First-principles data

Compound; Space group; Case; experimental value; Theory; Result
β-brass (CuZn); Pm-3m; +2% biaxial strain in the (111) plane, other dimensions held; -; SevenNet-0 (machine-learned potential); frequency of the lowest Γ-point optical mode (negative values denote imaginary frequencies) 158.8 cm^-1
HfTi2NbN4; P-6m2, no. 187; on the lattice of HfZr2NbN4; -; WC; computed band gap 0.0 eV
rock-salt silver(I) chloride; -; -; volume = 21.33 Å³/atom (diffraction); DFT-PBE; cell volume per atom 22 Å³/atom
ordered Ta0.5Nb0.5RuSb; P-4m2, no. 115; -; -; DFT-PBEsol; "shear modulus (VRH average) 73.58 GPa; Young's modulus (Voigt–Reuss–Hill average) 195.6 GPa; largest normal-mode wavenumber at the simulation cell's Brillouin-zone center 257.5 cm^-1; enthalpy of mixing ΔH_mix from the F-43m end members TaRuSb and NbRuSb -1.038 meV atom⁻¹; Poisson's ratio from the Hill-averaged bulk and shear moduli 0.329; aggregate compressional wave velocity VP 5.265 km/s"
HfBe7; P-6m2, no. 187; -; -; DFT-PBE; near-Fermi-level density of states (DOS, window half-width ≈ 0.4 eV) 0.472 states/eV per atom
NaInSe2; R-3m; +2.4% biaxial strain in the (0001) plane; -; HSE06@PBE; computed band gap 1.8 eV
NaScSe2; R-3m, no. 166; -; -; DFT-PBEsol; compression modulus 47 GPa
cubic boron phosphide; -; -2.4% biaxial strain in the (001) plane; BP (F-43m): smallest direct gap = 4.25 eV (film, photo- and electroreflectance); GW (G0W0@PBE); computed minimum direct energy gap 4.198 eV